DFT results

CsHO (Cmc2$_{1}$), (001) biaxial strain, ε = -1.5% by HSE06 -> calculated lowest direct bandgap 5.373 eV, energy relative to the unstrained structure 0.790 meV/atom, half-trace of the in-plane stress tensor (compression negative) -0.381 GPa
LiZnN (F-43m), +1% uniaxial strain along [111], other dimensions held by HSE06@PBE -> calculated lowest direct bandgap 1.855 eV; vs lab value: unstrained LiZnN (F-43m): band gap 1.91 eV (at an unstated temperature)
Al$_{6}$N$_{2}$P$_{3}$As (P3m1), at the lattice parameters of Ga$_{6}$N$_{2}$P$_{3}$As by r2SCAN (remark: doubtful: the gap is so narrow that the bands may be crossed or inverted) -> calculated lowest direct bandgap 0.037 eV
Ba4Si3O10 (I4/mmm) by r2SCAN -> calculated lowest direct bandgap 3.218 eV
tetragonal SiS$_{2}$ (I$\bar{4}$2d), (001) biaxial strain, ε = +0.8% by PBE0-1/3 -> calculated lowest direct bandgap 5.710 eV, energy relative to the unstrained structure 0.143 meV/atom, half-trace of the in-plane stress tensor (compression negative) 0.230 GPa
TiO$_{2}$ (I4/mmm) by WC -> calculated lowest direct bandgap 3.313 eV; vs lab value: TiO2 (anatase, I41/amd): smallest direct gap 3.5 eV
Ta$_{2}$SrBa$_{3}$O$_{9}$ (P$\bar{3}$m1), (0001) biaxial strain, ε = -2% by MS2 -> calculated lowest direct bandgap 3.776 eV
c-BAs, +3% [001] uniaxial strain by PBEsol+D3 -> calculated lowest direct bandgap 3.136 eV; vs lab value: unstrained BAs (F-43m): smallest direct gap 4.12 eV (298 K, ellipsometry)
Ga$_{5}$P$_{2}$Sb$_{3}$ (I$\bar{4}$m2) by HISS -> calculated lowest direct bandgap 1.114 eV; vs lab value: GaP0.40Sb0.60 (alloy, zinc blende, F-43m): band gap 1.04 eV (film, 300 K, spectroscopic ellipsometry)
InGa2AlP4 (P-4m2) by optB86b-vdW -> calculated lowest direct bandgap 1.321 eV
RuSrCs$_{2}$O$_{6}$ (Fm$\bar{3}$m) by LDA -> calculated lowest direct bandgap 0.434 eV
ScLuTe$_{2}$BrCl (Pmm2), (001) biaxial strain, ε = -1.5% by HISS -> calculated lowest direct bandgap 1.819 eV
AlCd$_{2}$AgTe$_{4}$ (I$\bar{4}$2m) by Hartree-Fock -> calculated lowest direct bandgap 7.470 eV
Mg$_{2}$Si$_{2}$P$_{3}$Sb (C2) by HSE06 -> calculated lowest direct bandgap 1.623 eV
Zn$_{2}$CdMg$_{2}$S$_{5}$ (I$\bar{4}$m2) by HSE06 -> calculated lowest direct bandgap 3.389 eV
GeTe$_{2}$ (Fdd2) by HSE06 -> calculated lowest direct bandgap 1.381 eV
MoSrSe$_{4}$ (I4$_{1}$/a) by GW (G0W0@HSE06) -> calculated lowest direct bandgap 1.487 eV
SnBi$_{2}$CaO$_{6}$ (R3), +0.5% [11$\bar{2}$0] uniaxial strain by HSE06 -> calculated lowest direct bandgap 4.401 eV
In$_{3}$Fe (P4$_{2}$/mnm) by HSE06 (remark: doubtful: a missing or small moment may come from starting with too little spin, or none) -> calculated lowest direct bandgap 0.862 eV, G$_{Hill}$ 54.63 GPa, Hill-averaged Young's modulus 135.8 GPa, C$_{11}$ 159.9 GPa, C$_{12}$ 52.84 GPa, C$_{13}$ 62.46 GPa
Al$_{2}$BP$_{2}$As (I$\bar{4}$m2), +2% [100] uniaxial strain by HSE06 -> calculated lowest direct bandgap 1.470 eV
BaCu2Se2 (I41/amd) by PBEsol -> calculated lowest direct bandgap 1.326 eV; vs lab value: BaCu2Se2 (Pnma): band gap 1.63 eV (diffuse reflectance)
InSc$_{2}$N$_{3}$ (I4/mmm), (001) biaxial strain, ε = +1.5% by HSE06 -> calculated lowest direct bandgap 1.679 eV
cinnabar (HgS) (P3221), +1.5% uniaxial strain along [0001], other dimensions held by HSE06+D3(BJ) -> calculated lowest direct bandgap 2.368 eV; vs lab value: unstrained HgS (P3221): band gap 2.0 eV
SnCu$_{2}$Te$_{3}$ (Imm2), (001) biaxial strain, ε = -0.8% by HSE06 (remark: doubtful) -> calculated lowest direct bandgap 0.310 eV
orthorhombic MgSiN$_{2}$ (Pna2$_{1}$), -1.2% [100] uniaxial strain by TASK -> calculated lowest direct bandgap 6.413 eV; vs lab value: MgSiN2 (Pna21): smallest direct gap 6.35 eV (film, optical transmittance)
Y$_{2}$Se$_{2}$Te (P$\bar{3}$m1) by HSE06 -> calculated lowest direct bandgap 2.434 eV, harmonic mean of the directional hole effective masses 0.306 mₑ
TaK$_{2}$FrO$_{4}$ (I$\bar{4}$2m) by r2SCAN -> calculated lowest direct bandgap 4.144 eV
La$_{2}$Si$_{2}$O$_{7}$ (C2/m), at the lattice parameters of La$_{2}$Ti$_{2}$O$_{7}$ by HSE06 -> calculated lowest direct bandgap 6.035 eV
low quartz (SiO$_{2}$) by MN15-L -> calculated lowest direct bandgap 6.386 eV; vs lab value: SiO2 (P42/mnm): optical gap 8.75 eV (single crystal, 290 K, optical absorption threshold)
InBa$_{2}$O$_{3}$F (P4/nmm), (001) biaxial strain, ε = -1% by r2SCAN -> calculated lowest direct bandgap 3.614 eV
SrHOI (P6$_{3}$mc), pressurized to 1.5 GPa by r²SCANh -> calculated lowest direct bandgap 4.872 eV
TiPtS4 (P-3m1), on the lattice of TiPtSe4 by LDA (remark: doubtful: the gap is so narrow that the bands may be crossed or inverted) -> calculated lowest direct bandgap 0.134 eV